formula; symmetry; case; theory; remark; result; measured
Pt-Pd-Co compound Pt3PdCo4; #99; -; r2SCAN; -; magnetization M 1.2 μ_B/atom; -
lithium silver indium selenide (LiAgIn2Se4); #82; +2% biaxial strain in the (100) plane; PBEsol; -; "hole conductivity effective mass (directional harmonic mean) 0.249 mₑ; strain energy per atom 2.474 meV per atom; average in-plane stress (σ_xx + σ_yy)/2 (tensile > 0) 0.740 GPa"; -
Ag2SnGeTe4; #42; -; PET-OMat-S (machine-learned potential); -; bulk modulus 27 GPa; -
Os-Pd compound OsPd8; #139; -; r2SCAN+D3(BJ)-ATM; -; mean atomic volume 15 A^3/atom; -
La3AuN3; P4/mmm; +0.75% uniaxial strain along [100]; HSE03+SOC; -; calculated bandgap 0.0 eV; -
Na3Mn2BiO6; C2/m; -; PBEsol; -; calculated E_g (direct) 1.200 eV; -
lanthanum aluminum sulfide (LaAlS3); #167; +3% uniaxial strain along [1-100]; HSE06; -; mean atomic volume 21 A^3/atom; -
copper chromium sulfide (CuCr2S4); #10; -; PBEsol; -; mean atomic volume 16 A^3/atom; CuCr2S4 (Fd-3m): volume 16.91 Å³/atom (diffraction)
ruthenium telluride (Ru2Te3); #148; -; SevenNet-0 (machine-learned potential); without LO-TO splitting; highest Γ-point phonon frequency 176 cm⁻¹; -
cobalt carbide (Co2C); #58; -; r2SCAN-L; doubtful: the average over energy may be far from the value at the Fermi level itself, and can even change the other way; mean density of states in a window of roughly ±0.2 eV centred on E_F 0.947 states/eV per atom; -
In3PAs2; #164; -; PBEsol+D3; -; mean atomic volume 21 A^3/atom; -
Cr-Rh compound Cr3Rh13; #38; at 16 GPa; r2SCAN; doubtful; highest spin magnetic moment among all atomic sites 2.489 μ_B; -
Li6PSe5Cl; F-43m; -; sX-LDA; -; calculated E_g (direct) 1.766 eV; -
Zr4C2NO; #166; -; r2SCAN; -; mean atomic volume 13 A^3/atom; -
C5H11NO2; #14; at 6 GPa; r2SCAN+D3(BJ); doubtful; hole conductivity effective mass (directional harmonic mean) 3.243 mₑ; -
rubidium tantalum niobium oxide (Rb2TaNbO6); #44; +3.38% shear strain between [010] and [100]; PBEsol; -; calculated E_g (direct) 2.049 eV; -